Simulation summary

BePbGe2P4 (space group I-4) was studied in MS0, where its mean atomic volume equals 21.5 Å^3/atom. Within revTPSS, Ag3AuTeSe (space group R3) (-1.6% biaxial strain in the (0001) plane) is found to have a mean atomic volume of 22.6 Å^3/atom. Within N12, Zn4SnGeO8 (space group C2/m) is found to have a mean atomic volume of 11.0 Å^3/atom. Rb2TiBr6 (space group I4/m) was studied in DFT (r2SCAN), where its mean atomic volume equals 32.7 Å^3/atom. Within PET-OMat-S (machine-learned potential), Ba2CoCu2O2S2 (space group I4/mmm, tetragonal) (external pressure of 6 GPa) (remark: doubtful: it relaxed to a cell whose proportions differ from the given one's by over 8%) is found to have a mean atomic volume of 16.5 Å^3/atom. Al4LaNb2 (space group I4/mmm, tetragonal) was studied in OFR2, where its mean atomic volume equals 19.0 Å^3/atom. NaSSeY (space group R3m, rhombohedral) was studied in DFT (LDA), where its mean atomic volume equals 22.7 Å^3/atom. Within DFT (r2SCAN), Ag3S2SbTe2 (space group C2, monoclinic) is found to have a mean atomic volume of 28.2 Å^3/atom. Within PET-OMAD-S (machine-learned potential), OZn (space group R3m, rhombohedral) is found to have a mean atomic volume of 11.8 Å^3/atom. Experimentally, OZn (P63mc) has a volume of 11.80 Å³/atom (diffraction). Al2COSc6 (space group Fm-3m, cubic) was studied in SCAN, where its mean atomic volume equals 17.4 Å^3/atom. Within HISS, CoIn2Sc3 (space group P4/mmm, tetragonal) is found to have a mean atomic volume of 20.4 Å^3/atom. Within DFT (LDA), Ir3Rh (space group Pm-3m, cubic) is found to have a mean atomic volume of 13.8 Å^3/atom. Se8Si2TaY (space group I-4m2, tetragonal) was studied in MACE-MPA-0 (machine-learned potential), where its mean atomic volume equals 26.4 Å^3/atom. Within r²SCAN+SOC, Ag2Al2Cu2HfZr (space group P-4m2, tetragonal) is found to have a mean atomic volume of 16.4 Å^3/atom. Within DFT (r2SCAN), O6Sc3Y (space group R-3, rhombohedral) is found to have a mean atomic volume of 12.7 Å^3/atom. Within r²SCAN-L, CuHfInPd (space group F-43m, cubic) (+1.5% (110) biaxial strain) is found to have a mean atomic volume of 17.3 Å^3/atom. Al3As3In2P2 (space group R3m, rhombohedral) (-1% (0001) biaxial strain) was studied in SevenNet-l3i5 (machine-learned potential), where its mean atomic volume equals 24.5 Å^3/atom. Within DFT (r2SCAN), Ba2ZnTe2F2 (space group P-4m2) is found to have a mean atomic volume of 26.8 Å^3/atom. Within optB88-vdW, BiInSe3 (space group R3m) (at 3 GPa) is found to have a mean atomic volume of 25.9 Å^3/atom. CuLaYZn (space group P4mm, tetragonal) was studied in DFT (PBEsol), where its mean atomic volume equals 22.4 Å^3/atom. SSeZn2 (space group P-4m2, tetragonal) (superlattice with 3/3 periodicity) was studied in r²SCAN+D3(BJ), where its mean atomic volume equals 20.8 Å^3/atom. C4SiV2W (space group P3m1, trigonal) was studied in hybrid DFT (HSE06), where its mean atomic volume equals 11.2 Å^3/atom. Within DFT (r2SCAN), SnGe (space group R-3m) (at 0.5 GPa) is found to have a mean atomic volume of 28.9 Å^3/atom. Pt3Si (space group Pm-3m, cubic) was studied in DFT (PBEsol), where its mean atomic volume equals 14.4 Å^3/atom. AgAl6In2Zn (space group Amm2, orthorhombic) was studied in DFT (r2SCAN), where its mean atomic volume equals 19.4 Å^3/atom. Within r²SCAN-L, AlAs5GaIn3 (space group Cm, monoclinic) is found to have a mean atomic volume of 26.3 Å^3/atom. ClF (space group P2_1/c, monoclinic) was studied in rVV10, where its mean atomic volume equals 18.0 Å^3/atom. Within TPSS, Al4PAs2Sb (space group P-4m2) is found to have a mean atomic volume of 24.1 Å^3/atom. Ag3SbTe4 (space group I-42m, tetragonal) was studied in BEEF-vdW, where its mean atomic volume equals 35.2 Å^3/atom. Within r²SCAN+D3(BJ), AlGa2N5Sc2 (space group R3m, rhombohedral) is found to have a mean atomic volume of 9.8 Å^3/atom. h-BN (space group P6_3/mmc, hexagonal) (external pressure of 2 GPa) was studied in DFT (LDA), where its mean atomic volume equals 8.2 Å^3/atom. Measurements on BN (P63/mmc) at ambient pressure find a volume of 9.04 Å³/atom (diffraction). Within DFT (r2SCAN), Zr2Nb5 (space group R-3m) is found to have a mean atomic volume of 19.2 Å^3/atom.